At the GGA-PBEsol level, Si4WZr in F222, no. 22 shows a heat of formation of -0.48 eV/atom.
According to GGA-PBEsol, GeN4Si2 in Pm, no. 6 has an atomic volume of 11.2 Å^3/atom.
At the GGA-PBE level, CrSb2 in Pnn2, no. 34 (uniaxial [010] strain of -3.6%) shows a net magnetization of 0.00 μB per atom. As measured, unstrained CrSb2 (I4/mcm) has a saturation moment per atom of 0.4 μB (saturation moment).
According to rVV10, Al2NP in P-3m1, no. 164 has a density of electronic states g(E) within roughly 0.2 eV on either side of the Fermi level of 0.312 states/eV per atom, an average Fermi velocity of 9.510 10⁵ m/s, an elastic modulus C11 of 179.3 GPa, an elastic modulus C12 of 125.7 GPa, an elastic modulus C13 of 43.91 GPa and an elastic modulus C33 of 344.8 GPa.
At the GGA-PBE level, Al3AsPSb in Imm2, no. 44 shows a directionally averaged hole effective mass (harmonic mean) of 0.234 m₀.
According to PET-OMAD-S (machine-learned potential), Ge7C in C2/m (+2.25% biaxial strain in the (001) plane) has an atomic volume of 20.3 Å^3/atom.
According to GGA-PBE, Dy2CrGe2 in C2/m has a heat of formation of -0.59 eV/atom.
At the GGA-PBEsol level, Co in Fm-3m shows an atomic volume of 10.5 Å^3/atom. When it is measured, the volume is 11.13 Å³/atom (291 K, diffraction).
At the PBE0 level, BaTiO3 in Amm2 (remark: doubtful: the step to a band edge, which was taken from another method's bands, may not hold here) shows a calculated electronic band gap of 4.29 eV. Experimentally, BaTiO3 (P4mm) has a band gap of 3.3 eV (n-type).
According to DFT-LDA, RhCo3Pt in R3m (-0.8% biaxial strain in the (0001) plane) has a net magnetization of 1.08 μB per atom.
At the PET-OMAD-S (machine-learned potential) level, AsNb3P2 in Cm, no. 8 (ordered, space group Cm, 50% unlike pairs) shows a total energy with respect to the Cm configuration with 42% unlike-atom pairs of -2.185 meV atom⁻¹.
According to PBE0@PBE, ordered MoSe0.25Te1.75 in P3m1, no. 156 has a calculated min. direct gap of 1.810 eV.
At the WC level, MgZnO2 in P3m1 (remark: doubtful: it includes the strain energy of another functional's geometry) shows a structural energy difference relative to the R3m form of -15.37 meV atom⁻¹.
According to r²SCAN+D3(BJ), As2PbSi in R3m, no. 160 (under 4.5 GPa) has a volumetric change of -11.84 %.
At the GGA-PBEsol level, AuCuSn2 in P-3m1, no. 164 ((0001) biaxial strain, ε = +3%) shows an atomic volume of 21.3 Å^3/atom.
According to rev-vdW-DF2, Ge4SSe2Te in Pm, no. 6 (remark: doubtful) has an effective mass of electrons of 0.24 m₀.
At the LAK level, C4MoNbTi2 in P2/m, no. 10 shows a density of electronic states g(E) within roughly 0.2 eV on either side of the Fermi level of 0.353 states/eV per atom.
According to r2SCAN meta-GGA, BiNaO6Ti2 in R3, no. 146 has a min. optical phonon freq. at Γ (imag. as negative) of 93.00 1/cm, an orientationally averaged electronic relative permittivity εr,∞ of 5.918, a polarization-averaged long-wavelength refractive index of 2.433 and a ne − no of -0.217. Experiment gives Na0.5Bi0.5TiO3 (alloy, R3c) a refractive index of 2.346 (film, at 2066 nm, ellipsometry).
According to rev-vdW-DF2, BGaNSb in Pmm2, no. 25 has a density of electronic states g(E) within roughly 0.2 eV on either side of the Fermi level of 0.207 states/eV per atom.
According to PBE+D3(BJ), ClCuInN in R3m, no. 160 (remark: doubtful) has a density of electronic states g(E) within roughly 0.2 eV on either side of the Fermi level of 0.099 states/eV per atom.
At the PET-OMat-S (machine-learned potential) level, ordered Sn0.125Si0.875 in Amm2, no. 38 shows a min. optical phonon freq. at Γ (imag. as negative) of 59.11 1/cm.
At the PBE+D3(BJ) level, WMoS4 in P-6m2 (+3% biaxial strain in the (0001) plane) (remark: doubtful) shows a static εr of 12.8.
According to rigid-ion Morse (force field), Li2Sn2O5 in Ccc2 (+1% uniaxial strain along [010]) has an elastic strain energy of 0.223 meV atom⁻¹ and a uniaxial stress (tension positive) of 0.467 GPa.
At the GGA-PBE level, AsGa3P2 in P3m1, no. 156 shows a ρ of 4.401 g/cc, an average nearest-neighbor distance of 2.397 angstrom, a length of lattice vector a of 3.950 angstrom, a c of 9.664 angstrom and an average of the 4 shortest interatomic distances from the Ga site of 2.418 angstrom.
At the CHGNet 0.3.0+D3(BJ) (machine-learned potential) level, δ-GaSe in P63mc (-2.4% biaxial strain in the (0001) plane) shows an atomic volume of 23.2 Å^3/atom. Experimentally, unstrained GaSe (P63mc) has a volume of 24.41 Å³/atom (diffraction).
At the PBE+D3(BJ) level, Cl2S3 in P21/c, no. 14 (remark: doubtful) shows a directionally averaged hole effective mass (harmonic mean) of 1.462 m₀.
At the r2SCAN meta-GGA level, Ir2GeSi in P21 (remark: doubtful) shows a density of electronic states g(E) within roughly 0.2 eV on either side of the Fermi level of 0.108 states/eV per atom.
According to PET-MAD-S 1.6 (machine-learned potential), ordered SnS0.2Te0.8 in I4/mmm, no. 139 has a min. optical phonon freq. at Γ (imag. as negative) of -126.4 1/cm.
At the GGA-PBEsol level, AsTm in Fm-3m, no. 225 (cell parameters taken from TmSb) (remark: doubtful: the cells may be in different spin or electronic states, so their differences needn't come from the stated change) shows a net magnetization of 0.81 μB per atom.
According to r²SCAN+D4, ordered In0.75Ga0.25Se in P3m1, no. 156 has a directionally averaged hole effective mass (harmonic mean) of 0.212 m₀.
At the RPBE level, BaO3Sr2 in P-3m1, no. 164 (uniaxial [0001] strain of -3%) (remark: without LO-TO splitting) shows a highest Γ-point phonon frequency of 410 1/cm.
According to DFT-LDA, Sr3Co2S5Cl2 in I4/mmm has a calculated electronic band gap of 0.00 eV.